Simulation summary

According to vdW-DF-cx, CeTe3 (space group Cmcm) has a lattice constant a of 4.383 Å, a lattice constant b of 25.014 Å and a lattice constant c of 4.384 Å. In experiments on CeTe3 (Cmcm), b = 26.02 Å (single crystal, X-ray diffraction, on the paper's own axes).
According to AM05, orthorhombic CsCeCdSe3 (space group Cmcm) has a net moment of 0.17 μB per atom.